Calculated properties

r2SCAN meta-GGA run on Ti3CuN in Cmcm finished: ρ = 5.63 g/cm^3, ΔE vs. competing phases = -10 meV atom⁻¹, cohesive energy (E_coh) = 5.49 eV atom⁻¹, density of states at the Fermi energy = 0.74 per eV per atom
DD-r2SCANH with spin-orbit coupling run on lutetium titanium oxide Lu₂TiO₅ in Cmcm, No. 63 finished: theoretical Eg = 5.71 eV
DFT (PBEsol) run on zirconium aluminum carbide Zr₃Al₃C₅ in P6₃/mmc, No. 194 finished: ρ = 5.21 g/cm^3, ΔE vs. competing phases = -3 meV atom⁻¹, density of states at the Fermi energy = 0.09 per eV per atom [experiment: density = 5.02 g/cm³ (ceramic)]
r2SCAN meta-GGA run on Ta-Rh compound Ta₅Rh in Cmmm, No. 65, (001) facet (remark: on the Ta7Rh4 side of (001), next to Ta) finished: r2SCAN H₂O* dissociation barrier = 0.22 eV, energy of the H₂O dissociation transition state with the r2SCAN functional = -0.879 eV, E_ads(dissociated H₂O, adjacent fragments, r2SCAN) = -3.14 eV
HSE06 hybrid DFT run on cadmium zinc oxide Cd₄ZnO₅ in R3m, No. 160 finished: theoretical minimum vertical gap between the valence and conduction bands = 1.06 eV, theoretical band gap including spin-orbit coupling = 1.05 eV [experiment: Cd0.8Zn0.2O (alloy, Fm-3m): optical gap = 2.52 eV (film, Optical gap)]
TASK run on Ba3Ca2Si2N6 in C2/c finished: theoretical energy difference ΔEg between the smallest direct and fundamental band gaps in TASK = 0.13 eV
HSE06 hybrid DFT run on antifluorite Rb₂O finished: theoretical Eg = 2.67 eV
r2SCAN meta-GGA run on nickel platinum silicide Ni₃PtSi₄ in P2₁/m, No. 11 finished: magnetization M = 0.00 μB/atom
r2SCAN meta-GGA run on Co-Be compound Co₃Be₅ in Cmmm, No. 65, (021) facet, no spin finished: γ_surf = 2.93 J/m²
r2SCAN meta-GGA run on tantalum boride TaB in Cmcm, No. 63, face: (0 1 0) finished: ⟨γ⟩_Wulff = 3.47 J/m², surface area fraction of the dominant form on the equilibrium crystal shape = 41 %, Wulff shape flatness = 1.03, elongation of the Wulff polyhedron = 1.07, Wulff shape sphericity Ψ = 0.95, 5 nm particle formation energy = -0.577 eV atom⁻¹
r2SCAN meta-GGA run on barium magnesium iridium oxide Ba₃MgIr₂O₉ in P6₃/mmc, No. 194 finished: ρ = 7.79 g/cm^3, cohesive energy (E_coh) = 5.31 eV atom⁻¹
r2SCAN meta-GGA run on calcium molybdenum oxide CaMo₁₆O₄₄ in R3̄, No. 148, neutral O vacancy defect (Vac_O), O-rich finished: defect formation enthalpy ΔHf = 3.67 eV
HSEsol run on PbGe₂₆Te₂₇ in Fm3̄m, No. 225 finished: theoretical Eg = 0.39 eV
r2SCAN+rVV10 run on calcium tin arsenide CaSn₂As₂ in R3̄m, No. 166, (0001) facet finished: γ_surf = 0.34 J/m²
r2SCAN meta-GGA run on Sc-Ti-Ir compound ScTi₂Ir₂ in I4/mmm, No. 139 finished: theoretical Eg = 0.00 eV
r2SCAN meta-GGA run on niobium gallium carbide Nb₄GaC₂ in Cmcm, No. 63, dilute Pt impurity finished: ΔH_sol(Pt) = -0.66 eV, solution energy of Pt referenced to its chemical potential at saturation = 0.53 eV, ΔV_rel(Pt) = 2.7 Å3
RPBE run on Pd-Au compound Pd₈Au₃ in C2/m, No. 12, (112) facet finished: RPBE-calculated hydrogen adsorption energy ΔE_H* = -0.50 eV, RPBE-calculated sulfur adsorption energy ΔE_S* = -1.357 eV, RPBE adsorption energy difference E_ads(H) − E_ads(S) = 0.86 eV
r2SCAN meta-GGA run on Ca₅Ge₃O₁₁ in P1̄, No. 2 finished: ρ = 3.80 g/cm^3, ΔE vs. competing phases = 10 meV atom⁻¹, cohesive energy (E_coh) = 5.53 eV atom⁻¹
r2SCAN meta-GGA run on zirconium tin nitride Zr₃SnN in Cmcm, No. 63, (010) facet finished: E_vac − EF = 4.68 eV
r2SCAN meta-GGA run on holmium mercury oxide Ho₂HgO₄ in C2/m, No. 12, (111) facet finished: γ_surf = 0.83 J/m²
r2SCAN meta-GGA run on strontium hafnium titanium oxide Sr₄Hf₃TiO₁₂ in P1̄, No. 2, (110) facet finished: γ_surf = 1.29 J/m²
a hybrid's calculation of manganese's light (HSE06 ΔSCF on r2SCAN+U's structure, scaled to measurement) run on Ba2CaTeO6 in Fm-3m finished: emission energy Eem of Mn²⁺ = 2.346 eV
r2SCAN meta-GGA run on yttrium zinc oxide Y₂ZnO₄ in Fd3̄m, No. 227 finished: volume = 14.2 Å³/atom
HSE06 hybrid DFT run on lithium indium aluminum sulfide Li₂InAlS₄ in I4̄, No. 82 finished: theoretical Eg = 4.08 eV